Computed values

ordered ScTa0.5Nb0.5O4 (P2), -2.25% axial strain along [001] at fixed cross-section by r2SCANh → calculated minimum vertical band gap 5.193 eV
Ag5CuSn2 (Pmm2), uniaxially strained by +3% along [100] by PBE+D3(BJ) → DOS near EF (about ±0.2 eV) 0.283 states/eV per atom
SrPbTi2O6 (I4mm) by GGA-PBE → cell volume per atom 13 Å^3/atom
PbSiGe2 (P-4m2), (001)-plane biaxial strain: +1% by r²SCAN → strain along the (001) plane normal -0.857 %
ordered Sc0.8Al0.2N (R-3m), (0001)-plane biaxial strain: +1.2% by PET-OMAD-S (machine-learned potential) → elastic strain energy 4.469 meV atom⁻¹, average in-plane stress (tensile positive) 5.483 GPa
cadmium metastannate (CdSnO3) (R32) by LDA → bulk modulus K 169 GPa [expt.: CdSnO3 (phase not stated): bulk modulus = 185 GPa]
ordered GaP0.4As0.6 (R3m) by GGA-PBEsol → calculated minimum vertical band gap 0.808 eV [expt.: GaP0.4As0.6 (alloy, F-43m): band gap = 1.91 eV (300 K)]
h-scandium mononitride by LDA → cell volume per atom 13 Å^3/atom [expt.: ScN (Fm-3m): volume = 10.94 Å³/atom (diffraction)]
InGaAl2N4 (I-4), at 5 GPa by PBE+D3 → cell volume per atom 12 Å^3/atom
In2GaAlP4 (P-4m2) by PET-OMat-S+D3(BJ) (machine-learned potential) → Hill shear modulus 36.78 GPa, E_VRH 94.71 GPa, elastic constant C11 131.7 GPa, elastic constant C12 32.81 GPa, elastic constant C13 58.32 GPa, elastic constant C33 106.7 GPa
In5AlP6 (P-4m2) by GFN1-xTB (tight binding) → cell volume per atom 26 Å^3/atom
CsFeS2 (Immm), +1.5% axial strain along [010] at fixed cross-section by r2SCAN+rVV10 → total magnetic moment per atom 0.0 μ_B/atom